First-principles data

Within DFT-r2SCAN, Pt2PbTe (space group Pmmn) is found to have a volume of 22.1 Å³/atom.
Experiment gives UAl3 (Pm-3m) a volume of 19.23 Å³/atom (diffraction). UAl$_{3}$ (space group P6$_{3}$/mmc) was studied in DFT-r2SCAN, where its volume equals 19.7 Å³/atom.
Within DFT-r2SCAN, Ti$_{4}$Hg$_{2}$SiC$_{2}$ (space group P6$_{3}$/mmc) is found to have a volume of 14.6 Å³/atom.
Ti3Te2O12 (space group P-3) was studied in DFT-r2SCAN, where its volume equals 12.7 Å³/atom.
Hf$_{3}$In$_{2}$B$_{4}$ (space group P$\bar{6}$m2) was studied in DFT-r2SCAN, where its volume equals 14.2 Å³/atom.
Cs$_{2}$LaSb$_{4}$O$_{12}$F (space group R$\bar{3}$) was studied in r2SCAN+rVV10, where its volume equals 17.3 Å³/atom.
Within DFT-r2SCAN, AgCu$_{3}$Ti$_{4}$O$_{12}$ (space group Im$\bar{3}$) is found to have a volume of 10.0 Å³/atom.
CsNi$_{27}$Ge$_{9}$Te$_{18}$ (space group P$\bar{6}$m2) was studied in r2SCAN+rVV10, where its volume equals 22.8 Å³/atom.
As measured, Cr5Si3 (I4/mcm) has a volume of 12.18 Å³/atom (diffraction). Within DFT-r2SCAN, Cr5Si3 (space group I4/mcm) is found to have a volume of 12.2 Å³/atom.
PbCd$_{2}$S$_{3}$ (space group P$\bar{3}$m1) was studied in DFT-r2SCAN, where its volume equals 22.2 Å³/atom.
Within DFT-r2SCAN, CaIn$_{2}$O$_{4}$ (space group P4$_{1}$22) is found to have a volume of 14.0 Å³/atom.
V2Ru (space group I4/mmm) was studied in DFT-r2SCAN, where its volume equals 13.2 Å³/atom.
Within DFT-r2SCAN, LiRh$_{3}$O$_{6}$ (space group I4$_{1}$/amd) is found to have a volume of 11.7 Å³/atom.
Within r2SCAN+rVV10, Li$_{9}$B$_{6}$As (space group P6$_{3}$/mcm) is found to have a volume of 12.3 Å³/atom.
CdZnBe$_{3}$S$_{5}$ (space group P2$_{1}$) was studied in r2SCAN+rVV10, where its volume equals 17.0 Å³/atom.
Measurements on Sb2O5 (C2/c) find a volume of 11.37 Å³/atom (diffraction). Sb$_{2}$O$_{5}$ (space group P4$_{2}$/mnm) was studied in DFT-HSE06, where its volume equals 13.5 Å³/atom.
Within DFT-r2SCAN, Lu2Ni2O7 (space group Fd-3m) is found to have a volume of 10.3 Å³/atom.
Cs2Ta(O2)ClF4 (space group Cmc21) was studied in r2SCAN+rVV10, where its volume equals 21.2 Å³/atom.
MgO2 (space group Pa-3) was studied in DFT-r2SCAN, where its volume equals 9.4 Å³/atom.
Within DFT-r2SCAN, La$_{3}$Nd$_{4}$Al$_{8}$ThO$_{24}$ (space group R32) is found to have a volume of 10.7 Å³/atom.
Within DFT-r2SCAN, Ba$_{3}$GaN$_{3}$ (space group P6$_{3}$/m) is found to have a volume of 22.9 Å³/atom.
Within DFT-r2SCAN, RuOs3Al4Si2 (space group Amm2) is found to have a volume of 13.3 Å³/atom.
K$_{2}$PbZnO$_{4}$ (space group P2/c) was studied in DFT-r2SCAN, where its volume equals 14.2 Å³/atom.
TiPt$_{12}$In$_{3}$ (space group P4/mmm) was studied in DFT-r2SCAN, where its volume equals 15.9 Å³/atom.
Within DFT-r2SCAN, Si$_{15}$C$_{12}$N$_{4}$ (space group I$\bar{4}$3m) is found to have a volume of 10.4 Å³/atom.
Experiment gives Mn3Si (Fm-3m) a volume of 11.71 Å³/atom (diffraction). Heusler-type Mn$_{3}$Si was studied in DFT-r2SCAN, where its volume equals 11.2 Å³/atom.
Ca$_{2}$ErTaO$_{6}$ (space group P2$_{1}$/c) was studied in DFT-r2SCAN, where its volume equals 12.9 Å³/atom.
Co$_{2}$Sn$_{5}$ (space group C2/c) was studied in DFT-r2SCAN, where its volume equals 19.9 Å³/atom.
When MgTe (P63mc) is measured, the volume is 33.00 Å³/atom (diffraction). MgTe (space group P4$_{2}$/mnm) was studied in DFT-r2SCAN, where its volume equals 35.1 Å³/atom.
Within r2SCAN+rVV10, ZnInGaO4 (space group P2/m) is found to have a volume of 11.6 Å³/atom.
Within rev-vdW-DF2, Ge$_{2}$TeI$_{2}$ (space group R$\bar{3}$m) is found to have a volume of 32.2 Å³/atom.
Within DFT-r2SCAN, Ni$_{6}$ZnAl (space group Fm$\bar{3}$m) is found to have a volume of 11.0 Å³/atom.